DFT results

D022 VAl3 [I4/mmm]; RPBE; magnetic moment 0.0 μ_B/atom
Fe2B2O5 [P-1]; vdW-DF3-opt2; V/N 10 Å3/atom
perovskite potassium nickel trifluoride; r2SCANh; V/N 13 Å3/atom
c-zirconium(IV) nitride [I-43d]; optB86b-vdW; V/N 11 Å3/atom; vs observed: volume 10.94 Å³/atom (diffraction)
RbSn2Br5 [I4/mcm]; optB86b-vdW; E_f -1.1 eV/atom
cubic cobalt(II,III) oxide; vdW-DF3-opt2 (remark: without LO-TO splitting); highest phonon wavenumber at q = 0 (without LO–TO splitting) 631 cm^-1; vs observed: highest zone-centre phonon 691 cm⁻¹ (normal cubic spinel, Raman)
Ba3ThSe7 [Imm2], using the r2SCAN-rVV10 relaxed structure; B3LYP; calculated energy band gap 2.2 eV
cubic Laves phase ScNi2; PBE0; E_f -0.4 eV/atom; vs observed: formation enthalpy -129 kJ/mol, or -0.446 eV per atom (give or take 0.024, by direct synthesis calorimetry)